Calculated properties

r2SCAN run on SrTeO3 [P21/c] finished: atomic volume = 17 A^3/atom; vs experiment: SrTeO3 (C2): volume = 17.89 Å³/atom (295 K, diffraction)
r2SCAN run on ZrTiCr4 [P-3m1] finished: atomic volume = 14 A^3/atom
HSE06+D3 run on tetraarsenic pentasulfide [P2₁/m] finished: atomic volume = 24 A^3/atom; vs experiment: volume = 25.16 Å³/atom (diffraction)
r2SCAN run on Li2Mg3Si2 [R-3m] finished: atomic volume = 18 A^3/atom
r2SCAN run on beta-trimagnesium diarsenide [P-3m1] finished: atomic volume = 21 A^3/atom; vs experiment: Mg3As2 (Pn-3m): volume = 22.70 Å³/atom (diffraction)
r2SCAN run on YRh₃B₂ [P6/mmm] finished: atomic volume = 13 A^3/atom
r2SCAN run on strontium selenate [I4₁/a] finished: atomic volume = 14 A^3/atom; vs experiment: SrSeO4 (P21/c): volume = 14.52 Å³/atom (diffraction)
r2SCAN run on Sc₄Ir₇Ge₆ [Im-3m] finished: atomic volume = 16 A^3/atom
r2SCAN run on Ta₆Ga₅ [P6₃/mmc] finished: atomic volume = 17 A^3/atom
r2SCAN run on Y₃Ni₆Zn₅ [Immm] finished: atomic volume = 16 A^3/atom
r2SCAN run on Ag₃Hf₂F₁₄ [P-1] finished: atomic volume = 15 A^3/atom; vs experiment: Ag3Hf2F14 (C2/m): volume = 14.76 Å³/atom (diffraction)
r2SCAN run on Ti₅Si₂C₃ [R-3m] finished: atomic volume = 12 A^3/atom
r2SCAN+U run on Ag₂Mn₂Fe(PO₄)₃ [C2] finished: atomic volume = 11 A^3/atom
vdW-DF-cx run on α-gallium germanium telluride finished: atomic volume = 28 A^3/atom
r2SCAN run on NaCl-type dysprosium monophosphide finished: atomic volume = 23 A^3/atom
r2SCAN+rVV10 run on dicesium telluride [Fm-3m] finished: atomic volume = 58 A^3/atom
r2SCAN run on Sc₁₂Co₆Ga [Im-3] finished: atomic volume = 19 A^3/atom
r2SCAN run on MnRu₃Si₈ [P4/mmm] finished: atomic volume = 14 A^3/atom
vdW-DF-cx run on CuSbSe [Pnma] finished: atomic volume = 25 A^3/atom
r2SCAN run on BaZnO2 [P3121] finished: atomic volume = 17 A^3/atom; vs experiment: volume = 16.84 Å³/atom (diffraction)
r2SCAN run on face-centered cubic palladium finished: atomic volume = 15 A^3/atom; vs experiment: volume = 14.71 Å³/atom (diffraction)
r2SCAN run on CaPbTi₂O₆ [Amm2] finished: atomic volume = 13 A^3/atom
r2SCAN run on Ba3Si6O9N4 [P3] finished: atomic volume = 14 A^3/atom
r2SCAN run on CaZrP2 [R-3m] finished: atomic volume = 21 A^3/atom
r2SCAN+rVV10 run on Rb₂Te₂ [Pbam] finished: atomic volume = 39 A^3/atom
r2SCAN run on tungsten digermanide [I4/mmm] finished: atomic volume = 15 A^3/atom
r2SCAN run on Sr₅Ga₆O₁₄ [P2₁/c] finished: atomic volume = 15 A^3/atom
r2SCAN run on KLi₂As [Pmmn] finished: atomic volume = 23 A^3/atom
r2SCAN run on Sc₇Tl₃ [Immm] finished: atomic volume = 23 A^3/atom
r2SCAN run on zircon-type lutetium vanadate finished: atomic volume = 13 A^3/atom; vs experiment: volume = 12.80 Å³/atom (298 K, diffraction)
r2SCAN+rVV10 run on SbSe2 [Cmc21] finished: atomic volume = 27 A^3/atom
r2SCAN+rVV10 run on Tl₂SnSb₂S₆ [P-3] finished: atomic volume = 27 A^3/atom